{"compound": "Bi5SbTe6", "space_group": "#156", "system": "+1.5% isotropic strain within the (0001) plane", "method": "PET-MAD-S 1.6+D3(BJ) (machine-learned potential)", "atomic volume [Å3/atom]": 34.6}
{"compound": "MgCd3Zn2Te6", "space_group": "#156", "system": "+2% isotropic strain within the (0001) plane", "method": "PBE0@PBE", "computed direct gap E_g,dir [eV]": 2.427}
{"compound": "CoNiSi", "space_group": "#216", "method": "DFT-PBEsol", "magnetization M [μ_B/atom]": 0.47}
{"compound": "hexagonal TaB2", "method": "DFT-PBEsol", "elastic-constant Debye temperature T_D [K]": 660.1, "experiment": "Debye temperature 452 K (calorimetric, low temperature, acoustic modes only convention, low-temperature heat capacity)"}
{"compound": "Ag2CuIn", "space_group": "P3m1", "method": "r2SCAN+rVV10", "computed VBM–CBM gap [eV]": 0.00}
{"compound": "Mg6WTeO12", "space_group": "#148", "method": "SevenNet-l3i5 (machine-learned potential)", "remark": "without LO-TO splitting", "highest phonon wavenumber at q = 0 (without LO–TO splitting) [cm⁻¹]": 805}
{"compound": "TaRu2Ag", "space_group": "#225", "system": "P = 20 GPa", "method": "r2SCAN+SOC", "computed VBM–CBM gap [eV]": 0.00}
{"compound": "Rh", "space_group": "#225", "system": "P = 9 GPa", "method": "MEAM (force field)", "atomic volume [Å3/atom]": 13.3, "experiment": "Rh (Fm-3m) at ambient pressure: volume 13.75 Å³/atom (diffraction)"}
{"compound": "FeCoB", "space_group": "#46", "system": "+0.75% isotropic strain within the (001) plane", "method": "DFT (LDA)", "remark": "doubtful", "mean density of states in a window of roughly ±0.2 eV centred on E_F [states/eV per atom]": 0.802}
{"compound": "Mg6CdO7", "space_group": "#166", "method": "MACE-MPA-0 (machine-learned potential)", "incompressibility [GPa]": 146}
{"compound": "hcp Mg", "system": "P = 8 GPa", "method": "DFT-PBE", "mean density of states in a window of roughly ±0.2 eV centred on E_F [states/eV per atom]": 0.379}
{"compound": "Pt2SSe3", "space_group": "#1", "method": "optB88-vdW", "remark": "doubtful: it relaxed to a cell whose proportions differ from the given one's by over 8%", "atomic volume [Å3/atom]": 21.5}
{"compound": "SrPbTi2O6", "space_group": "#121", "method": "DFT-PBEsol", "remark": "doubtful", "hole conductivity effective mass (directional harmonic mean) [m_0]": 1.034}
{"compound": "ZnAl2SnN4", "space_group": "#6", "method": "GW (G0W0@PBE)", "computed direct gap E_g,dir [eV]": 1.829}
{"compound": "Hf2ZrNiSi4", "space_group": "#6", "system": "ε_[010] = -1%, uniaxial", "method": "DFT-r2SCAN", "atomic volume [Å3/atom]": 16.3}
{"compound": "Ba2NF", "space_group": "P-3m1", "system": "+4.5% biaxial strain in the (0001) plane, other dimensions held", "method": "PW91", "effective mass of electrons [m_0]": 0.31}
{"compound": "tetragonal perovskite PbTiO3", "method": "PBE0", "computed VBM–CBM gap [eV]": 3.97}
{"compound": "NbTi3Si2Ge2", "space_group": "#25", "method": "PET-OMAD-S (machine-learned potential)", "incompressibility [GPa]": 142}
{"compound": "CuAu-ordered GaAlN2", "system": "-1.5% isotropic strain within the (110) plane", "method": "TASK", "computed direct gap E_g,dir [eV]": 4.229}
{"compound": "1T-PtSe2", "space_group": "P-3m1", "method": "r2SCAN+rVV10", "remark": "doubtful: it relaxed to a cell whose proportions differ from the given one's by over 8%", "lowest zone-centre optic mode frequency (negative when imaginary) [cm⁻¹]": 175.5}
{"compound": "MnAl2O4 spinel", "space_group": "#227", "method": "DFT-PBEsol", "effective mass of electrons [m_0]": 0.37}
{"compound": "Hg4BeSeTe4", "space_group": "#160", "method": "PET-OMAD-S (machine-learned potential)", "remark": "without LO-TO splitting", "highest phonon wavenumber at q = 0 (without LO–TO splitting) [cm⁻¹]": 461}
{"compound": "HfTi2Ta3N6", "space_group": "#25", "system": "ε_[001] = -1.5%, uniaxial", "method": "DFT-r2SCAN", "mean density of states in a window of roughly ±0.4 eV centred on E_F [states/eV per atom]": 0.385, "strain energy per atom [meV/atom]": 2.433, "applied uniaxial stress (σ > 0 for tension) [GPa]": -5.096}
{"compound": "Mn3NiN", "space_group": "#123", "method": "PET-OMat-S (machine-learned potential)", "atomic volume [Å3/atom]": 11.1, "experiment": "Mn3NiN (Pm-3m): volume 11.74 Å³/atom (diffraction)"}
{"compound": "VSnS4", "space_group": "#164", "system": "ε_[1-100] = +2%, uniaxial", "method": "r2SCAN+rVV10", "mean density of states in a window of roughly ±0.2 eV centred on E_F [states/eV per atom]": 0.360, "spin polarization P close to the Fermi level [%]": 89.39, "maximum local spin moment [μ_B]": 1.321}
{"compound": "NbVW2", "space_group": "#10", "method": "optB86b-vdW", "mean density of states in a window of roughly ±0.2 eV centred on E_F [states/eV per atom]": 0.771}
{"compound": "ZrTi2N3", "space_group": "#164", "system": "ε_[0001] = -1.5%, uniaxial", "method": "DFT-PBE", "lattice parameter a [Å]": 3.105, "lattice constant c [Å]": 7.452, "ρ [g/cm3]": 6.109, "⟨d_NN⟩ [Å]": 2.165, "minimum first-shell coordination distance d_min of N [Å]": 2.145, "longest N–X distance (X = first-shell neighbor) [Å]": 2.250}
{"compound": "LaSnAlTiO6", "space_group": "#216", "system": "ε_[001] = -3.6%, uniaxial", "method": "DFT-PBEsol", "hole conductivity effective mass (directional harmonic mean) [m_0]": 0.516, "strain energy per atom [meV/atom]": 12.91, "applied uniaxial stress (σ > 0 for tension) [GPa]": -10.43}
{"compound": "BaAg2As2", "space_group": "#139", "system": "uniaxial [100] strain of +4.5%, laterally clamped", "method": "DFT-PBEsol", "⟨d_NN⟩ [Å]": 2.842, "minimum first-shell coordination distance d_min of As [Å]": 2.657, "longest As–X distance (X = first-shell neighbor) [Å]": 2.771}
{"compound": "Ga2S2Te", "space_group": "#109", "system": "-3.6% isotropic strain within the (001) plane", "method": "r2SCAN+rVV10", "remark": "doubtful", "effective mass of electrons [m_0]": 0.36}
{"compound": "CsFe2Se3", "space_group": "Cmcm", "method": "DFT-PBE", "remark": "not the ground state; doubtful", "magnetization M [μ_B/atom]": 0.98}
{"compound": "Ba2AuSbS4", "space_group": "#47", "system": "P = 1.5 GPa", "method": "DFT-PBEsol", "remark": "doubtful", "lattice constant c [Å]": 9.523}